Calculated properties

compound; space group; system; method; result; measured
ZnBeO2; Pna2_1, orthorhombic; neutral O vacancy (V_O), in the oxygen-rich limit; HSE06 hybrid DFT; defect formation enthalpy ΔHf 5.13 eV; -
Ba4Al6O12Te; I-43m, cubic; N atom occupying an O lattice site (N_O); the study of a defect (r2SCAN, against HSE06's band edges); defect formation energy E_f (EF at midgap, most favorable chemical potentials) 1.48 eV; -
TiNbWPb; I4/mmm, tetragonal; -; r2SCAN meta-GGA; "calculated density 11.12 g cm⁻³; cohesion energy 5.49 eV atom⁻¹; DOS at the Fermi level 0.76 per eV per atom"; -
Ti2BN; P6_3mc, hexagonal; -; r2SCAN meta-GGA; volume 10.2 Å³/atom; -
Cu7O4; R-3m, rhombohedral; -; r2SCAN meta-GGA; calculated bandgap energy 0.00 eV; -
V3Re2Os2Al; I4/mmm, tetragonal; -; r2SCAN meta-GGA; volume 13.7 Å³/atom; -
K2Pd6Si; Fm-3m, cubic; (100) slab; r2SCAN meta-GGA; surface energy per unit area 0.82 J/m²; -
Zn15Hf16OsO48; R3, rhombohedral; (10-14) slab; r2SCAN meta-GGA; surface energy per unit area 1.48 J/m²; -
LaMo6S8; R-3; -; r2SCAN meta-GGA; calculated bandgap energy 0.00 eV; band gap 0 eV (Chevrel, a metal, no gap)
Li6BaCd2O6; R-3, rhombohedral; -; DFT (PBEsol); "Wulff-averaged surface energy 0.48 J/m²; Wulff area fraction of the main facet family 69 %; Wulff shape flatness 1.17; particle elongation (Gibbs–Wulff construction) 1; sphericity of the equilibrium crystal shape 0.87; formation energy of a 5-nanometer particle -1.651 eV atom⁻¹"; -
Cs2AgVSe4; Fddd; -; r2SCAN+rVV10; compression modulus 18 GPa; -
Ta2Sb; P4/nmm, tetragonal; -; r2SCAN+rVV10; volume 20.9 Å³/atom; -
V2O5; Pnma; -; r2SCAN+U+rVV10; magnetic moment 0.00 μB per atom; -
LaTiSbO6; P312, trigonal; -; r2SCAN meta-GGA; "modulus of rigidity 57 GPa; Young's modulus of elasticity 150 GPa"; -
Cs2GaTaSe5; C2; -; r2SCAN+rVV10; "calculated density 5.32 g cm⁻³; E_hull (compound itself excluded from the hull) 19 meV per atom; cohesion energy 4.10 eV atom⁻¹"; -
CoCrO4 (cobalt chromate); R-3, rhombohedral; -; r2SCAN+U+rVV10; "calculated density 2.97 g cm⁻³; E_hull (compound itself excluded from the hull) 119 meV per atom"; CoCrO4 (phase not stated): density 4 g/cm³ (298 K)
MgSO4 (magnesium sulfate); I-4, tetragonal; -; r2SCAN meta-GGA; "calculated density 1.95 g cm⁻³; E_hull (compound itself excluded from the hull) 63 meV per atom; cohesion energy 4.73 eV atom⁻¹"; "MgSO4 (orthorhombic): density 2.908 g/cm³ (calculated from X-ray cell); MgSO4 (phase not stated): cohesive energy 2708.1 kJ/mol (298.15 K, atomisation enthalpy at 298 K)"
Zn(OH)F (zinc hydroxyfluoride); Cmc2_1, orthorhombic; -; HSE06 hybrid DFT; calculated bandgap energy 4.81 eV; Zn(OH)F (Pna21): optical gap 3.25 eV (298 K, indirect transition assumed, UV-Vis Tauc plot)
KIrO4; I4_1/a, tetragonal; neutral O vacancy (V_O), in the oxygen-rich limit; r2SCAN meta-GGA; defect formation enthalpy ΔHf 0.62 eV; -
Zn47Cr15Zr2N64; Cm, monoclinic; -; r2SCAN meta-GGA; E_form -0.30 eV atom⁻¹; -
ZrTiO4; I41/a; -; r2SCAN+U; E_form -3.55 eV atom⁻¹; ZrTiO4 (alloy, Pbcn): formation enthalpy -2024 kJ/mol (298 K, oxide-melt solution calorimetry)
Sn(BF4)F; P21; -; r2SCAN+rVV10; "hole self-trapping energy 1.44 eV; self-trapped hole level depth 3.59 eV"; -
Ag2NiFeSe4; I-4, tetragonal; -; r2SCAN+rVV10; E_form -0.19 eV atom⁻¹; -
NbSiSb; P4/nmm, tetragonal; -; r2SCAN meta-GGA; E_form -0.46 eV atom⁻¹; -
Mg2GaPN4; Pmn21; -; HSE06 hybrid DFT; "calculated direct band gap 4.07 eV; bandgap calculated with spin–orbit coupling (SOC) 4.07 eV; calculated density 3.89 g cm⁻³; E_hull (compound itself excluded from the hull) 32 meV per atom"; -
ZnAl2SnAs4; I-42m, tetragonal; (211) slab; r2SCAN+rVV10; surface energy per unit area 0.99 J/m²; -
InS (indium monosulfide); I4/mmm, tetragonal; -; r2SCAN meta-GGA; E_form -0.66 eV atom⁻¹; InS (Pnnm): formation enthalpy -138.1 kJ/mol (298.15 K)
In2(TeO3)3; P6_3/m, hexagonal; -; HSE06 hybrid DFT; "calculated direct band gap 4.82 eV; bandgap calculated with spin–orbit coupling (SOC) 4.74 eV; calculated density 5.15 g cm⁻³; E_hull (compound itself excluded from the hull) 37 meV per atom"; -
HfCoGe; Pnma; -; r2SCAN meta-GGA; "max. atomic moment 1.01 Bohr magnetons; μ_0M_s 0.24 T; abs((N_↑ − N_↓)/(N_↑ + N_↓)) at EF 18 %; FM stabilisation energy against the most favourable competing order 9 meV per magnetic atom"; -
ZnBeSe2; Pmc21; (010) surface; r2SCAN meta-GGA; E_vac − E_VBM 5.69 eV; -
V2WCr; Fm-3m, cubic; -; r2SCAN meta-GGA; volume 13.7 Å³/atom; -
Ta3Ir4Ga; P2/m, monoclinic; -; r2SCAN meta-GGA; volume 15.5 Å³/atom; -